Computed values

With SevenNet-l3i5+D3(BJ) (machine-learned potential), we obtain for Ag2CdSiSe4 [#121] (+1% uniaxial strain parallel to [001]) a softest optical mode frequency at q = 0 (negative if unstable) of 20.05 cm⁻¹.
Calculations on LaYSc2Sb2 [#74] with hybrid DFT (HSE06) yield a formation energy per atom of -1.0 eV atom⁻¹.
Calculations on V2MoO8 [#35] (-1% uniaxial strain parallel to [001]) with DFT (r2SCAN) yield an average volume per atom of 13 Å^3/atom. Experimentally, unstrained V2MoO8 (Cmm2) has a volume of 13.18 Å³/atom (diffraction).
Calculations on Sc4SnC2Sb [P-6m2] with r2SCAN+SOC yield an average volume per atom of 18 Å^3/atom.
Calculations on Pb2Cd2S3Se [R-3m] with LAK (remark: doubtful: it includes the strain energy of another functional's geometry) yield a formation energy per atom of -0.7 eV atom⁻¹.
With DFT-LDA, we obtain for RbNaS [#216] an average volume per atom of 30 Å^3/atom. As measured, RbNaS (P4/nmm) has a volume of 27.78 Å³/atom (diffraction).
With DFT (PBEsol), we obtain for ordered CuBS0.5TeSe0.5 [#5] a softest optical mode frequency at q = 0 (negative if unstable) of 54.41 cm⁻¹.
With MS1, we obtain for LaHBrI [R3m] (at 2 GPa) a computed band gap of 3.7 eV.
Calculations on CdMg2SO2 [Cm] with MACE-MPA-0 (machine-learned potential) yield a B_0 of 74 GPa.
With hybrid DFT (HSE06), we obtain for Ru3PtAl4 [#47] (in the Ru3NiAl4 lattice) a density of electronic states g(E) within roughly 0.2 eV on either side of the Fermi level of 0.236 states/eV per atom.
With DFT (PBEsol), we obtain for Hg4Zn3Se2Te5 [R3m] a formation energy per atom of -0.3 eV atom⁻¹.
With AM05, we obtain for B3N2P [#44] a B_0 of 272 GPa.
With DFT (r2SCAN), we obtain for MgVFe4 [#216] (remark: doubtful; without LO-TO splitting) a top zone-centre optical mode of 386 cm⁻¹.
Calculations on Fe2SnPb [#44] with PBEsol+DMFT yield a max. long-lived d moment (PM state) of 1.878 μB and a largest unscreened (instantaneous) d-shell local moment of 2.357 μB.
With AM05, we obtain for Sr4ZnTl [P4/mmm] an average volume per atom of 37 Å^3/atom.
With DFT-LDA, we obtain for MnSc2S2Se2 [#1] a magnetization M of 0.7 Bohr magnetons per atom.
With DFT (PBEsol), we obtain for Sr3Ga2SnSi [#44] (under +1.5% shear between [001] and [100]) (remark: without LO-TO splitting) a top zone-centre optical mode of 275 cm⁻¹.
Calculations on HfSn3SSe7 [#156] with optB88-vdW yield a computed minimum direct band gap of 0.872 eV.
Calculations on ordered Cd0.5Zn0.5Se0.75Te0.25 [#5] with DFT (PBEsol) (remark: without LO-TO splitting) yield a top zone-centre optical mode of 212 cm⁻¹.
With hybrid DFT (HSE06), we obtain for Ni2CuIn4 [#139] (remark: doubtful) a density of electronic states g(E) within roughly 0.2 eV on either side of the Fermi level of 0.253 states/eV per atom.
With DFT (PBEsol), we obtain for beta-sodium disulfide an average volume per atom of 22 Å^3/atom. Experiment gives NaS (R-3m) a volume of 26.23 Å³/atom (diffraction).
Calculations on MgZrN2 [R-3m] with hybrid DFT (HSE06) yield a computed band gap of 2.0 eV.
Calculations on Os3As2 [#164] with SevenNet-0 (machine-learned potential) (remark: without LO-TO splitting) yield a top zone-centre optical mode of 204 cm⁻¹.
Calculations on CuRhPt2Al4 [#99] with DFT (r2SCAN) yield a density of electronic states g(E) within roughly 0.2 eV on either side of the Fermi level of 0.334 states/eV per atom.
With DFT (r2SCAN), we obtain for ordered Ge0.3Si0.7 [#44] a softest optical mode frequency at q = 0 (negative if unstable) of 84.88 cm⁻¹.
With hybrid DFT (HSE06), we obtain for Mg3Zr2TiN6 [C2/m] an average volume per atom of 11 Å^3/atom.
Calculations on Ba2La2O2Se3 [#12] with DFT (PBEsol) yield a θ_D from the mean sound velocity of 221.5 K.
With BEEF-vdW, we obtain for AuSn2Sb [#160] (remark: doubtful: it includes the strain energy of another functional's geometry) a formation energy per atom of 0.0 eV atom⁻¹.
With DFT (PBEsol), we obtain for antiperovskite Gd3AlC (-2.4% (001) biaxial strain) (remark: without LO-TO splitting) a top zone-centre optical mode of 321 cm⁻¹.
With HSE12+SOC, we obtain for YMoC2 [#194] an average volume per atom of 12 Å^3/atom.
With PBE0, we obtain for AgIn2AsS2 [I-4m2] (at 2 GPa) a computed band gap of 1.5 eV.
With DFT (r2SCAN), we obtain for Mg3ZnCd [Imm2] (at 1 GPa) a distance from magnesium to the furthest atom in its first coordination sphere of 3.345 angstrom and a relative volume change of -1.966 %.